Simulation summary

formula & space group & system & method & remark & volume per atom [Å³ per atom] & measured \\
\hline
B2 CoFe & - & at 3 GPa & r²SCAN+rVV10 & - & 11.2 & CoFe (Pm-3m) at ambient pressure: volume = 11.66 Å³/atom (diffraction) \\
Mg2Al5 & I4/mmm & -2.4% uniaxial strain along [110] & MEAM (force field) & - & 18.2 & - \\
monoclinic hafnium chloride (HfCl4) & P2/c & -3% uniaxial strain along [001] & PET-MAD-S 1.6+D3(BJ) (machine-learned potential) & - & 26.9 & unstrained HfCl4 (P2/c): volume = 27.35 Å³/atom (diffraction) \\
hexagonal InGaO3 & P63/mmc & +1.5% uniaxial strain along [0001] & PBEsol & - & 11.6 & unstrained InGaO3 (P63/mmc): volume = 11.42 Å³/atom (diffraction) \\
Cu3Ni & Pm-3m & - & PET-OMat-S (machine-learned potential) & - & 11.5 & - \\
orthorhombic zinc telluride (ZnTe) & Cmcm & - & PBEsol & doubtful & 22.9 & ZnTe (F-43m): volume = 28.22 Å³/atom (diffraction) \\
orthorhombic ruthenium cobalt nickel silicide (RuCo2NiSi8) & Cmmm & at 10 GPa & GFN1-xTB (tight binding) & - & 13.8 & - \\
monoclinic sodium nickel selenide (NaNiSe2) & C2/c & +1% biaxial strain in the (001) plane & PET-OMat-S (machine-learned potential) & doubtful: it relaxed to a cell whose proportions differ from the given one's by over 8% & 21.8 & - \\
tetragonal SiSeH2 & P4/mmm & - & PET-OMAD-S (machine-learned potential) & - & 13.5 & - \\
tetragonal La2AsN & P4/mmm & - & BLYP & - & 25.9 & - \\
trigonal TiTaW2 intermetallic & P-3m1 & +1% uniaxial strain along [11-20] & EAM (force field) & - & 16.8 & - \\
tetragonal Ga4NP3 & P-4m2 & - & PBE & - & 18.3 & - \\